We ran EAM (force field) on CuPt2W [P4/mmm] (-0.75% biaxial strain in the (100) plane) and found that its volume is 14.6 Å³ per atom. When Sc4SbTe4 [C2/m] is calculated with TPSS (remark: doubtful: it includes the strain energy of another functional's geometry), the formation energy is -1.24 eV per atom. When TaPt [P4/nmm] (+1.5% biaxial strain in the (100) plane) is calculated with PET-OMat-S (machine-learned potential), the lowest optical phonon at the zone centre (negative if imaginary) is 98.84 cm⁻¹. We ran PBEsol on CaGe2Ir2 [I4/mmm] and found that its density of states within about 0.2 eV of the Fermi level is 0.647 states/eV per atom, its Drude plasma energy (mean over directions) is 5.544 eV, its Drude plasma energy (in the basal plane) is 5.675 eV, its Drude plasma energy (along c) is 5.272 eV, its resistivity times mean free path, ρλ (mean over directions) is 9.940 10⁻¹⁶ Ω m² and its resistivity times mean free path, ρλ (in the basal plane) is 9.531 10⁻¹⁶ Ω m². We ran PBEsol on Ga2ScLa2 [Immm] and found that its bulk modulus is 55 GPa. When CuBr (F-43m) is measured, the band gap is 3.08 eV (cubic (Td), single crystal, direct). When zinc-blende CuBr is calculated with PBEsol+SOC, the calculated band gap is 0.39 eV. When InAuNiSn [P3m1] (+1.5% biaxial strain in the (11-20) plane, other dimensions held) is calculated with PBEsol, the calculated band gap is 0.00 eV. When Au3CsS2 (P-3m1) is measured, the volume is 28.11 Å³/atom (diffraction). We ran PBEsol on Au3CsS2 [P-3m1] and found that its volume is 28.5 Å³ per atom. We ran HSE12 on AlIn2ScN4 [R-3m] and found that its calculated band gap is 3.30 eV. We ran HSE06 on Ba2GeAl [R3m] (remark: without LO-TO splitting) and found that its highest zone-center phonon is 301 cm⁻¹. We ran HSE06 on GaIn2Sb3 [I-4m2] and found that its calculated smallest direct gap is 0.256 eV. We ran LDA on SnF3 [C2/m] and found that its volume is 12.3 Å³ per atom. We ran HSE06 on Ti2ZnGe3 [Amm2] (+2% biaxial strain in the (100) plane) and found that its volume is 16.0 Å³ per atom. When CsZn2 [Imma] (on the lattice of CsHg2) is calculated with r2SCAN+SOC, the density of states within about 0.2 eV of the Fermi level is 0.543 states/eV per atom. When Al3YO6 [R3] is calculated with r2SCAN, the lowest optical phonon at the zone centre (negative if imaginary) is 164.9 cm⁻¹, the mean electronic relative permittivity is 3.481, the long-wavelength refractive index (mean over directions) is 1.866 and the birefringence (extraordinary less ordinary index) is -0.039. When MgBaPH [P63mc] (-1% biaxial strain in the (0001) plane) is calculated with DD-RSH-CAM, the calculated smallest direct gap is 2.706 eV.